Q: What does PBEsol give for HfZrNb2N4 in P-6m2 (remark: without LO-TO splitting)?
A: The highest phonon wavenumber at q = 0 (without LO–TO splitting) is 648 cm⁻¹.

Q: What does PET-OMat-S (machine-learned potential) give for ScSe in Fm-3m (on the lattice of LaSe) (remark: without LO-TO splitting)?
A: The highest phonon wavenumber at q = 0 (without LO–TO splitting) is 66 cm⁻¹.

Q: What does PBEsol give for CaCP2 in R-3m (remark: without LO-TO splitting)?
A: The highest phonon wavenumber at q = 0 (without LO–TO splitting) is 1283 cm⁻¹.

Task: estimate the PBE result for RhPtAl2 in P4/mmm (remark: without LO-TO splitting).
Answer: highest phonon wavenumber at q = 0 (without LO–TO splitting) 373 cm⁻¹

Q: What does r2SCAN give for NbWMo2 in Fm-3m (remark: without LO-TO splitting)?
A: The highest phonon wavenumber at q = 0 (without LO–TO splitting) is 252 cm⁻¹.

Task: estimate the PET-OMAD-S (machine-learned potential) result for anatase (TiO2) (at 1.5 GPa) (remark: without LO-TO splitting).
Answer: highest phonon wavenumber at q = 0 (without LO–TO splitting) 618 cm⁻¹
As measured, TiO2 (anatase, I41/amd) at ambient pressure has a highest zone-centre phonon of 639 cm⁻¹ (powder, Raman).

Task: estimate the PET-OMat-S (machine-learned potential) result for Al4PN3 in R3m (remark: without LO-TO splitting).
Answer: highest phonon wavenumber at q = 0 (without LO–TO splitting) 729 cm⁻¹

Task: estimate the PET-OMAD-S (machine-learned potential) result for MgAgBi in F-43m (remark: without LO-TO splitting).
Answer: highest phonon wavenumber at q = 0 (without LO–TO splitting) 158 cm⁻¹

Task: estimate the PBEsol result for MoSi2C3 in P3m1 (remark: without LO-TO splitting).
Answer: highest phonon wavenumber at q = 0 (without LO–TO splitting) 790 cm⁻¹

Task: estimate the PBEsol result for zinc-blende BeS in F-43m (remark: without LO-TO splitting).
Answer: highest phonon wavenumber at q = 0 (without LO–TO splitting) 575 cm⁻¹

Task: estimate the LDA result for cubic BaF2 in Fm-3m (remark: without LO-TO splitting).
Answer: highest phonon wavenumber at q = 0 (without LO–TO splitting) 258 cm⁻¹
Experiment gives it a highest zone-centre phonon of 240.9 cm⁻¹ (fluorite, single crystal, 300 K, Raman spectroscopy).

Q: What does PET-OMat-S (machine-learned potential) give for CaGeN2 in R-3m (remark: without LO-TO splitting)?
A: The highest phonon wavenumber at q = 0 (without LO–TO splitting) is 931 cm⁻¹.